{"formula": "monoclinic H2FeSO5", "sg": "C2/c", "xc": "DFT-PBE", "remark": "doubtful", "calculated widest DOS gap near the Fermi level EF [eV]": 0.770}
{"formula": "W2S3Se", "sg": "Pmm2", "xc": "PBE+D3(BJ)", "calculated widest DOS gap near the Fermi level EF [eV]": 0.863, "calculated energy of the lowest unoccupied state relative to the highest occupied state [eV]": 0.863}
{"formula": "orthorhombic Al2GaBN4", "sg": "Aem2", "case": "point defect N(i)^{×}, 32 atoms per supercell", "xc": "HSE06@PBE", "calculated widest DOS gap near the Fermi level EF [eV]": 2.584, "calculated energy of the lowest unoccupied state relative to the highest occupied state [eV]": 2.584, "net magnetic moment of the simulation cell (spin only) [μB]": 1, "largest on-site spin moment [μB]": 0.252}
{"formula": "PbSb2O6", "sg": "P-31m", "xc": "PBE0", "calculated widest DOS gap near the Fermi level EF [eV]": 4.053, "calculated energy of the lowest unoccupied state relative to the highest occupied state [eV]": 4.053, "measured": "band gap = 3.54 eV (powder, UV-vis diffuse reflectance)"}
{"formula": "In4AsPO10", "sg": "P1", "case": "neutral O vacancy (site 5 of 10), 32-atom cell", "xc": "DFT-PBE", "calculated widest DOS gap near the Fermi level EF [eV]": 1.550, "calculated energy of the lowest unoccupied state relative to the highest occupied state [eV]": 1.550}
{"formula": "tetragonal AlIn5P6", "sg": "P-4m2", "xc": "revPBE+D3(BJ)", "calculated widest DOS gap near the Fermi level EF [eV]": 1.040, "calculated energy of the lowest unoccupied state relative to the highest occupied state [eV]": 1.040}
{"formula": "monoclinic ordered Ga1.5Al0.5O3", "sg": "Cm", "xc": "DFT-PBE", "calculated widest DOS gap near the Fermi level EF [eV]": 2.420, "calculated energy of the lowest unoccupied state relative to the highest occupied state [eV]": 2.420, "measured": "Ga1.5Al0.5O3 (alloy, monoclinic beta, C2/m): band gap = 5.15 eV (film, XPS energy loss onset)"}
{"formula": "GaP", "xc": "PBE+D3", "calculated widest DOS gap near the Fermi level EF [eV]": 1.594, "calculated energy of the lowest unoccupied state relative to the highest occupied state [eV]": 1.594, "measured": "band gap = 2.25 eV (p-type)"}
{"formula": "orthorhombic ZnMgGeO4", "sg": "Imma", "case": "point defect V(Ge)^{×}, 28 atoms per supercell", "xc": "RPBE", "calculated widest DOS gap near the Fermi level EF [eV]": 2.120, "calculated energy of the lowest unoccupied state relative to the highest occupied state [eV]": 0.000}
{"formula": "monoclinic ordered Al1.5Ga0.5O3", "sg": "Cm", "xc": "DFT-PBEsol", "calculated widest DOS gap near the Fermi level EF [eV]": 3.832, "calculated energy of the lowest unoccupied state relative to the highest occupied state [eV]": 3.832, "measured": "Al1.5Ga0.5O3 (alloy, R-3c): band gap = 7.88 eV (film, XPS energy-loss onset)"}
{"formula": "wurtzite GaN", "sg": "P63mc", "case": "neutral Cu interstitial, 36-atom cell", "xc": "DFT (LDA)", "calculated widest DOS gap near the Fermi level EF [eV]": 1.572, "calculated energy of the lowest unoccupied state relative to the highest occupied state [eV]": 0.000, "measured": "undoped GaN (hexagonal, P63mc): band gap = 3.5 eV (0 K)"}
{"formula": "monoclinic ordered Sc0.6Al0.4N", "sg": "C2/m", "case": "point defect Y(Sc) (site 2 of 2), 1 out of 9", "xc": "revPBE", "calculated widest DOS gap near the Fermi level EF [eV]": 0.626, "calculated energy of the lowest unoccupied state relative to the highest occupied state [eV]": 0.626}
{"formula": "Bi2Sb2Se3Te3", "case": "sheet", "xc": "HSE06@PBE", "calculated widest DOS gap near the Fermi level EF [eV]": 1.117, "calculated energy of the lowest unoccupied state relative to the highest occupied state [eV]": 1.117}
{"formula": "Hf3ZrO8", "sg": "Pmm2", "case": "In substituting for Hf (site 1 of 2), 1 in 6", "xc": "DFT-HSE06", "calculated widest DOS gap near the Fermi level EF [eV]": 5.052, "calculated energy of the lowest unoccupied state relative to the highest occupied state [eV]": 0.234, "net magnetic moment of the simulation cell (spin only) [μB]": 1, "largest on-site spin moment [μB]": 0.221}
{"formula": "rhombohedral Ta2AgLiO6", "sg": "R3", "xc": "TPSS", "calculated widest DOS gap near the Fermi level EF [eV]": 2.299, "calculated energy of the lowest unoccupied state relative to the highest occupied state [eV]": 2.299}
{"formula": "rosiaite-type SrSb2O6", "xc": "DFT-HSE06", "calculated widest DOS gap near the Fermi level EF [eV]": 4.343, "calculated energy of the lowest unoccupied state relative to the highest occupied state [eV]": 4.343, "measured": "band gap = 5.0 eV (powder, optical)"}
{"formula": "LiF", "sg": "Fm-3m", "case": "neutral F vacancy, 54-atom cell", "xc": "PBE0@PBE", "calculated widest DOS gap near the Fermi level EF [eV]": 7.087, "calculated energy of the lowest unoccupied state relative to the highest occupied state [eV]": 3.146, "net magnetic moment of the simulation cell (spin only) [μB]": 1, "largest on-site spin moment [μB]": 0.026, "measured": "undoped LiF (Fm-3m): band gap = 13.6 eV (direct)"}
{"formula": "monoclinic ordered SnS1.25Se0.75", "sg": "Pm", "xc": "vdW-DF2", "calculated widest DOS gap near the Fermi level EF [eV]": 0.800, "calculated energy of the lowest unoccupied state relative to the highest occupied state [eV]": 0.800, "measured": "SnS1.25Se0.75 (alloy, P-3m1): optical gap = 1.71 eV (300 K, piezoreflectance)"}
{"formula": "monoclinic Sb2AsNF", "sg": "C2/m", "xc": "revPBE+D3", "calculated widest DOS gap near the Fermi level EF [eV]": 0.306, "calculated energy of the lowest unoccupied state relative to the highest occupied state [eV]": 0.306}
{"formula": "monoclinic ZrSnGe2Si2N8", "sg": "Pm", "xc": "DFT-PBE", "calculated widest DOS gap near the Fermi level EF [eV]": 1.821, "calculated energy of the lowest unoccupied state relative to the highest occupied state [eV]": 1.821}
{"formula": "zinc blende AlP", "sg": "F-43m", "case": "point defect Te(P), 1 out of 16", "xc": "DFT-HSE06", "calculated widest DOS gap near the Fermi level EF [eV]": 1.822, "calculated energy of the lowest unoccupied state relative to the highest occupied state [eV]": 0.000, "measured": "undoped AlP (F-43m): band gap = 2.45 eV (300 K)"}
{"formula": "monoclinic Al2GaBAs4", "sg": "Pm", "case": "point defect V(As)^{×} (site 4 of 4), 32 atoms per supercell", "xc": "DFT-r2SCAN", "calculated widest DOS gap near the Fermi level EF [eV]": 0.393, "calculated energy of the lowest unoccupied state relative to the highest occupied state [eV]": 0.000}
{"formula": "paraelectric CsH2PO4", "xc": "PBE+D3", "calculated widest DOS gap near the Fermi level EF [eV]": 5.101, "calculated energy of the lowest unoccupied state relative to the highest occupied state [eV]": 5.101}
{"formula": "YAlN2", "sg": "P3m1", "xc": "MS2", "calculated widest DOS gap near the Fermi level EF [eV]": 0.622, "calculated energy of the lowest unoccupied state relative to the highest occupied state [eV]": 0.622}